DFT results

[PBEsol] ordered Ge0.8Si0.2 in C2/m, monoclinic, (100) surface, H-terminated 5.7 Å slab: electron affinity = 3.39 eV
[RPBE] BeZnSe2 in P3m1, (11-20) surface, 7.7 Å film: electron affinity = 3.02 eV
[PBEsol] Pb2SnSe2Te in Imm2, orthorhombic, (100) surface, film thickness 8.7 Å: electron affinity = 3.95 eV
[PBE+D3] In4AlP5 in Imm2, (100) surface, 6.2 Å film: electron affinity = 4.50 eV
[r2SCAN] TaVO5 in Pmn21, (100) surface, 7.5 Å film: electron affinity = 4.83 eV
[PBE0+D3(BJ)] ordered Sc0.6In0.4N in C2/m, monoclinic, (110) surface, film thickness 9.1 Å: electron affinity = 2.55 eV
[optB88-vdW] rhombohedral BiAlO3 in R3c, (11-20) surface, 8.0 Å film: electron affinity = 3.81 eV
[PBE+D3(BJ)] hexagonal GaTe in P63/mmc, hexagonal, nanosheet, 3-layer-thick film: electron affinity = 4.19 eV
[PBEsol] α-GeSe in Pnma, orthorhombic, nanosheet, 3-layer-thick film: electron affinity = 3.70 eV [expt.: GeSe (Pnma): electron affinity = 4.27 eV (ionisation energy less the band gap)]
[PBE+D3(BJ)] InBAsP in Pmn21, orthorhombic, (100) surface, film thickness 7.4 Å: electron affinity = 4.05 eV
[PBE] WO2Br2 in Pmma, orthorhombic, nanosheet, 2-layer-thick film: electron affinity = 6.06 eV
[PBEsol+D3(BJ)] CaAl2Ge2 in P-3m1, trigonal, (11-20) surface, film thickness 8.4 Å: electron affinity = 3.52 eV
[PBE+D3] ordered Sr0.25Ca0.75O in C2/m, monoclinic, (010) surface, film thickness 3.4 Å: electron affinity = 1.31 eV
[PBEsol] In5P2AsSb2 in R3m, (11-20) surface, 6.5 Å film: electron affinity = 4.56 eV
[PBE] ordered AlP0.5As0.5 in R3m, rhombohedral, (11-20) surface, film thickness 11.8 Å: electron affinity = 4.42 eV
[HSE06] InGaSeTe in P3m1, sheet, 2 layers (remark: doubtful): electron affinity = 3.96 eV